{"formula": "Mo4S5Te2Se", "sg": "Pm", "xc": "PBE+D3(BJ)", "cell volume per atom [Å^3/atom]": 19.2}
{"formula": "matlockite-type bismuth oxide bromide", "xc": "PBE+D3(BJ)", "cell volume per atom [Å^3/atom]": 21.0, "experiment": "volume = 20.64 Å³/atom (diffraction)"}
{"formula": "Cd2ZnTe3", "sg": "Imm2", "xc": "bond-order (force field)", "cell volume per atom [Å^3/atom]": 31.7}
{"formula": "Co1 Pt2 Si6", "sg": "No. 71", "xc": "DFT-PBEsol", "cell volume per atom [Å^3/atom]": 14.7}
{"formula": "C1 Ge2 Pb1 Si2", "sg": "No. 8", "xc": "DFT-PBEsol", "cell volume per atom [Å^3/atom]": 19.8}
{"formula": "TiO2 (titania)", "sg": "No. 152", "xc": "DFT-PBEsol", "cell volume per atom [Å^3/atom]": 19.7, "experiment": "TiO2 (P42/mnm): volume = 10.41 Å³/atom (diffraction)"}
{"formula": "CoCu5", "sg": "P2/m", "xc": "MACE-MPA-0 (machine-learned potential)", "cell volume per atom [Å^3/atom]": 11.8}
{"formula": "ordered YSc0.5In0.5N2", "sg": "No. 160", "xc": "PET-MAD-S 1.6 (machine-learned potential)", "cell volume per atom [Å^3/atom]": 13.3}
{"formula": "Ba1 O6 Sr1 W1 Zn1", "sg": "No. 216", "xc": "MACE-MPA-0 (machine-learned potential)", "cell volume per atom [Å^3/atom]": 13.6}
{"formula": "B1 magnesium selenide", "xc": "DFT-PBEsol", "cell volume per atom [Å^3/atom]": 20.2}
{"formula": "ordered NiSe0.5Te0.5", "sg": "No. 99", "xc": "DFT (LDA)", "cell volume per atom [Å^3/atom]": 17.3}
{"formula": "Al1 B1 N2", "sg": "No. 156", "xc": "SevenNet-l3i5 (machine-learned potential)", "cell volume per atom [Å^3/atom]": 8.3}
{"formula": "Mg5 O6 Zn1", "sg": "No. 12", "xc": "rigid-ion Morse (force field)", "cell volume per atom [Å^3/atom]": 9.4}
{"formula": "Cu1 Li2 O8 W2", "sg": "No. 2", "xc": "LDA+U", "cell volume per atom [Å^3/atom]": 10.1, "experiment": "volume = 10.64 Å³/atom (diffraction)"}
{"formula": "Nb1 O5 Ta1", "sg": "No. 10", "xc": "PET-OMat-S (machine-learned potential)", "cell volume per atom [Å^3/atom]": 18.2}
{"formula": "ordered AlSb0.25As0.75", "sg": "No. 215", "xc": "DFT-r2SCAN", "cell volume per atom [Å^3/atom]": 24.4}
{"formula": "Th2SeS5", "sg": "Pm", "xc": "SevenNet-l3i5+D3(BJ) (machine-learned potential)", "cell volume per atom [Å^3/atom]": 25.5}
{"formula": "tetragonal gamma-lithium aluminum oxide", "xc": "DFT-PBEsol", "cell volume per atom [Å^3/atom]": 10.6, "experiment": "volume = 10.52 Å³/atom (diffraction)"}
{"formula": "Ag1 Cs2 F6 Y1", "sg": "No. 225", "xc": "DFT-r2SCAN", "cell volume per atom [Å^3/atom]": 19.6}
{"formula": "ordered Bi2SeS1.5Te0.5", "sg": "No. 8", "xc": "PBE+D3(BJ)", "cell volume per atom [Å^3/atom]": 27.6}
{"formula": "Co1 Ni1 Si2", "sg": "No. 26", "xc": "PET-OMat-S (machine-learned potential)", "cell volume per atom [Å^3/atom]": 11.9}
{"formula": "C1 In1 Nb1 Sc1", "sg": "No. 186", "xc": "DFT-PBE", "cell volume per atom [Å^3/atom]": 17.0}
{"formula": "Y2O3 (yttria)", "sg": "No. 60", "xc": "r2SCAN+D3(BJ)", "cell volume per atom [Å^3/atom]": 14.0, "experiment": "Y2O3 (Ia-3): volume = 14.90 Å³/atom (295 K, diffraction)"}
{"formula": "Bi4 I1 K1 O6", "sg": "No. 191", "xc": "SevenNet-0 (machine-learned potential)", "cell volume per atom [Å^3/atom]": 27.4}